CaTiN2 (Pmmn): calculated and measured properties

Volume: calculated: PET-OMat-S (machine-learned potential) 13.63 Å³/atom; DFT (LDA) 12.68 Å³/atom; PET-OMAD-S (machine-learned potential) 13.13 Å³/atom; r²SCANh 13.31 Å³/atom; r²SCAN+rVV10 13.23 Å³/atom; BLYP 14.03 Å³/atom; DFT-PBE 13.55 Å³/atom; DFT-HSE06 13.31 Å³/atom; DFT-r2SCAN 13.35 Å³/atom; DFT-PBEsol 13.09 Å³/atom | lab: 13.41 Å³/atom (293 K, diffraction)